Calculated properties

ordered Zn0.5Hg0.5S0.5Te0.5 (space group R3m) (lattice fixed to that of CdHgSTe) was studied in DFT-PBE (remark: without LO-TO splitting), where its top optical phonon equals 232 cm⁻¹.
Within BLYP, ZnCu (space group Pmma) (remark: without LO-TO splitting) is found to have a top optical phonon of 232 cm⁻¹.
Within DFT (LDA), boron antimonide (space group P-6m2) (remark: without LO-TO splitting) is found to have a top optical phonon of 734 cm⁻¹.
Within PBE+D3, KNaAgI3 (space group Pmm2) (remark: doubtful; without LO-TO splitting) is found to have a top optical phonon of 311 cm⁻¹.
corundum-type rhodium(III) oxide (+3% (0001) biaxial strain, out-of-plane dimension fixed) was studied in DFT-PBEsol (remark: without LO-TO splitting), where its top optical phonon equals 558 cm⁻¹.
Within MACE-MPA-0 (machine-learned potential), Cu2SeP (space group R-3m) (remark: without LO-TO splitting) is found to have a top optical phonon of 177 cm⁻¹.
Within SevenNet-0 (machine-learned potential), AuSbZr2O6 (space group P4/mmm) (remark: without LO-TO splitting) is found to have a top optical phonon of 701 cm⁻¹.
A sheet of Sb2Te3 was studied in DFT-PBEsol (remark: without LO-TO splitting), where its top optical phonon equals 178 cm⁻¹.
AlGa3P4 (space group P-43m) was studied in DFT-PBE (remark: without LO-TO splitting), where its top optical phonon equals 420 cm⁻¹.
Within MACE-MPA-0 (machine-learned potential), NaAs (space group P4/mmm) (remark: without LO-TO splitting) is found to have a top optical phonon of 184 cm⁻¹.
cubic LAO (biaxial ε∥ = +3%, (111) plane) was studied in DFT-PBE (remark: without LO-TO splitting), where its top optical phonon equals 600 cm⁻¹.
Within EAM (force field), platinum dialuminide (space group I4/mmm) (biaxial ε∥ = -1%, (001) plane) (remark: without LO-TO splitting) is found to have a top optical phonon of 284 cm⁻¹.
Fe2CoNi (space group P4/mmm) was studied in EAM (force field) (remark: without LO-TO splitting), where its top optical phonon equals 278 cm⁻¹.
Within r2SCAN+rVV10, PbSbS2Br (space group C2/m) (remark: without LO-TO splitting) is found to have a top optical phonon of 297 cm⁻¹.
Within DFT-PBEsol, ZrCu2Ag (space group Fm-3m) (remark: without LO-TO splitting) is found to have a top optical phonon of 215 cm⁻¹.
KScHf2O6 (space group Amm2) was studied in SevenNet-l3i5 (machine-learned potential) (remark: without LO-TO splitting), where its top optical phonon equals 777 cm⁻¹.
Within DFT-PBE, rock salt indium nitride (space group Fm-3m) (+0.8% strain applied along the [001] axis) (remark: without LO-TO splitting) is found to have a top optical phonon of 261 cm⁻¹. When InN (F-43m) is measured, the highest zone-centre phonon is 457 cm⁻¹ (film, Raman scattering).
Within DFT-PBEsol, ordered Ge0.5Si0.5O2 (space group I-4) (remark: without LO-TO splitting) is found to have a top optical phonon of 997 cm⁻¹.
Within PET-OMat-S (machine-learned potential), WV3O8 (space group Pmmm) (remark: doubtful: it relaxed to a cell whose proportions differ from the given one's by over 8%; without LO-TO splitting) is found to have a top optical phonon of 840 cm⁻¹.
Within PET-OMAD-S (machine-learned potential), TiMo3C4 (space group C2/m) (remark: without LO-TO splitting) is found to have a top optical phonon of 719 cm⁻¹.
Within PET-OMat-S (machine-learned potential), lutetium niobate (space group P-4m2) (remark: without LO-TO splitting) is found to have a top optical phonon of 636 cm⁻¹.
germanium carbide (space group P3m1) (biaxial ε∥ = -1.5%, (0001) plane) was studied in DFT-r2SCAN (remark: without LO-TO splitting), where its top optical phonon equals 798 cm⁻¹.
Within DFT-PBEsol, a sheet of ordered MoS0.5Se1.5 (ε_biax = +1.5% in plane) (remark: without LO-TO splitting) is found to have a top optical phonon of 408 cm⁻¹.
Within DFT (LDA), a sheet of MoTe2 (+1.6% uniaxial strain in its plane, at right angles to a shortest lattice vector, other dimensions held) (remark: without LO-TO splitting) is found to have a top optical phonon of 294 cm⁻¹.
zinc blende mercury selenide (space group F-43m) (biaxial ε∥ = +4.5%, (001) plane) was studied in MACE-MPA-0 (machine-learned potential) (remark: without LO-TO splitting), where its top optical phonon equals 104 cm⁻¹. In the lab, unstrained HgSe (F-43m) shows a highest zone-centre phonon of 133 cm⁻¹ (90 K, Raman scattering).
Within SevenNet-l3i5 (machine-learned potential), HfTiMo2Si8 (space group Pm) (remark: without LO-TO splitting) is found to have a top optical phonon of 397 cm⁻¹.
Within DFT-PBE, quartz (silica) (space group P3221) (uniaxial strain ∥ [1-100]: +3%, transverse dimensions constant) (remark: without LO-TO splitting) is found to have a top optical phonon of 1137 cm⁻¹. Experimentally, unstrained SiO2 (P3221) has a highest zone-centre phonon of 1157 cm⁻¹ (1.5 K, infrared reflectivity fit).
Within PET-MAD-S 1.6 (machine-learned potential), In5PAs3Sb (space group Cm) (remark: without LO-TO splitting) is found to have a top optical phonon of 303 cm⁻¹.
Within DFT-PBEsol, K5AgS3 (space group P-62m) (biaxial ε∥ = +3%, (0001) plane) (remark: without LO-TO splitting) is found to have a top optical phonon of 241 cm⁻¹.
Within PET-MAD-S 1.6+D3(BJ) (machine-learned potential), Tl3AlGa2S3Se3 (space group Cm) (remark: without LO-TO splitting) is found to have a top optical phonon of 360 cm⁻¹.
VPtNi (space group Pmmm) was studied in DFT-PBEsol (remark: without LO-TO splitting), where its top optical phonon equals 284 cm⁻¹.
ZrMoN2 (space group P-6m2) (biaxial ε∥ = +0.5%, (0001) plane) was studied in DFT-PBEsol (remark: without LO-TO splitting), where its top optical phonon equals 600 cm⁻¹.